First-principles data

We ran PBE on CdSnP2 in R3m and found that its density of states N(E) averaged over approximately EF ± 0.4 eV is 0.154 states/eV per atom.

When the (010) surface plane of brookite (TiO₂) (film thickness 9.2 Å) is calculated with LDA, the IP is 8.20 eV. When TiO2 (phase not stated) is measured, the ionisation energy is 7.3 eV.

When diamond cubic Si(001) surface (H-terminated 16.3 Å slab) is calculated with PBEsol, the theoretical smallest direct gap is 0.798 eV. Experimentally, bulk Si (diamond, Fd-3m) has a smallest direct gap of 3.4 eV (approximate).

When ordered Hf₀.₅Zr₀.₅O₂(001) surface in P2₁ (film thickness 5.2 Å) is calculated with PBEsol, the nearest-neighbor distance averaged over all atoms is 1.976 Å, the geometric slab thickness excluding atomic radii is 4.541 Å and the shortest nearest-neighbor distance is 1.916 Å.

We ran PBEsol+D3(BJ) on a sheet of BiSbSe2Te in R3m (1 layer) and found that its CBM depth below vacuum is 4.78 eV.

When an isolated sheet of scacchite (MnCl₂) in R3̄m (1-layer-thick film) is calculated with rev-vdW-DF2 (remark: not the ground state), the nearest-neighbor distance averaged over all atoms is 2.531 Å, the z_max − z_min of the atomic positions is 2.797 Å and the lattice parameter a is 3.653 Å.

When an isolated sheet of ordered W₀.₅Mo₀.₅S₂ in Pmmn (1-layer-thick film) is calculated with PBE+D3(BJ), the hole effective mass mh* harmonically averaged over directions is 0.496 m_0.

When InGaAl2O6 in R3 is calculated with PBEsol, the bulk modulus B is 211 GPa.

We ran PBE on Mg1 Pb1(110) surface in P4/mmm (film thickness 10.4 Å) and found that its nearest-neighbor distance averaged over all atoms is 3.235 Å, its geometric slab thickness excluding atomic radii is 8.043 Å and its shortest nearest-neighbor distance is 3.210 Å.

When Ge1 Li2 Zn1(110) surface in F4̄3m (film thickness 10.8 Å) is calculated with PBEsol, the electron work function is 3.35 eV.

We ran PBE+D3(BJ) on a Se-on-Cl substitution (site 1 of 3) in Cl4 Nb1 in C2/m (1 in every 24 substituted) and found that its lattice parameter a is 11.76 Å, its lattice parameter b is 6.852 Å, its c-axis lattice parameter is 8.191 Å, its ⟨dNN⟩ (dopant site, 2-fold coordination) is 2.495 Å and its lattice volume change on a per-atom basis is 0.982 %.

We ran PBE on orthorhombic Cu₂GeSe₃(100) surface (film thickness 6.1 Å) and found that its nearest-neighbor distance averaged over all atoms is 2.379 Å, its geometric slab thickness excluding atomic radii is 4.511 Å and its shortest nearest-neighbor distance is 2.358 Å.

When As2 Co2 La1(101) surface in I4/mmm (film thickness 11.4 Å) is calculated with rSCAN, the magnetic moment is 0.43 μB per atom.

When the (100) surface of Cu2Sb-type MnAlGe in P4/nmm (7.7 Å film) is calculated with PBE (remark: doubtful: it includes the strain energy of another functional's geometry), the surface energy σ is 1.35 J/m².

We ran PBE on Ni2GeSi in Pmm2 (remark: doubtful: it includes the strain energy of another functional's geometry) and found that its formation energy is -0.27 eV/atom.

We ran RPBE on ordered Mg₀.₂₅Cd₀.₇₅S₀.₂₅Se₀.₇₅(112̄0) surface in R3m (film thickness 6.4 Å) and found that its theoretical smallest direct gap is 2.132 eV.

When an isolated sheet of S6 Sn2 Zr1 in C2/m (1-layer-thick film) is calculated with PBE+D3(BJ), the cleavage energy Ecl is 0.33 J/m².

We ran PBE on the (110) surface of tetragonal WSi2 in I4/mmm (13.6 Å film) and found that its electron work function is 4.31 eV. In the lab, WSi2 (I4/mmm) shows a work function of 4.7 eV (300 K).

When a neutral vacant Te site (next to 3 Sb and 3 Sc) in Ge1 Sb1 Sc1 Te4 in R3m (supercell size: 28 atoms, reference: pure elements) is calculated with r2SCAN+rVV10, the energy of formation is 2.97 eV.

We ran EAM (force field) on Cu4Zr3Pd in Im-3m and found that its VRH shear modulus G is 38.22 GPa, its VRH-averaged elastic modulus E is 104.3 GPa, its maximum zone-centre vibrational frequency of the computational cell is 267.4 1/cm and its Poisson's ratio (Voigt–Reuss–Hill average) is 0.365.

When La2BiGaBr3 in P4/mmm is calculated with PBE, the theoretical bandgap energy is 0.00 eV.

When Bi substituting for Hf in HfZrS4 in C2/m (1 in 6) is calculated with LDA (remark: doubtful: it includes the strain energy of another functional's geometry), the energy of substitution is 4.99 eV.

When KLaRuO4 in I4mm (under +3% of biaxial strain in the (001) plane) is calculated with PBEsol, the density of states N(E) averaged over approximately EF ± 0.4 eV is 0.679 states/eV per atom.

When Ag1 I2 In1 in I4/mcm is calculated with PBEsol, the bulk modulus B is 24 GPa.

We ran r2SCAN on Bi2 Ge2 S5 in Cm and found that its hole effective mass mh* harmonically averaged over directions is 0.614 m_0.

We ran MEAM (force field) on Ni3 Pd2 in C2/m and found that its VRH shear modulus G is 64.55 GPa, its VRH-averaged elastic modulus E is 173.7 GPa, its Poisson's ratio (Voigt–Reuss–Hill average) is 0.345, its longitudinal acoustic velocity (polycrystalline average) is 5.177 km/s, its polycrystalline transverse sound velocity is 2.518 km/s and its Debye temperature from elastic constants is 361.1 K.

When beta-La is calculated with SevenNet-0 (machine-learned potential), the volume per atom is 37.1 Å³ per atom. Experiment gives it a volume of 37.13 Å³/atom (diffraction).

When ordered In₀.₅Ga₀.₅N(100) surface in Pmn2₁ (film thickness 10.2 Å) is calculated with PBEsol, the IP is 5.55 eV.

We ran revPBE on neutral Si on the C site (site 1 of 3) in 6H-SiC (supercell size: 48 atoms) and found that its theoretical widest gap in the density of states around EF is 0.468 eV and its theoretical E_LUMO − E_HOMO is 0.468 eV. As measured, undoped SiC (6H, P63mc) has a band gap of 2.9 eV.

We ran r2SCAN on In3 N1 P2 in Pm and found that its lattice parameter a is 6.859 Å, its lattice parameter b is 3.957 Å and its c-axis lattice parameter is 9.675 Å.

We ran LDA on Cu2 Pd1 Rh3 in P6̄2m (remark: doubtful: it includes the strain energy of another functional's geometry) and found that its enthalpy of mixing ΔH_mix from the P6̄m2 end members RhCu and RhPd is 0.778 meV/atom.

We ran PBE+D4 on the (0001) surface of alpha-quartz SiO2 in P3221 (10.9 Å film) and found that its CBM depth below vacuum is 4.57 eV. In experiments on SiO2 (amorphous), the electron affinity is 0.9 eV (300 K, approximate).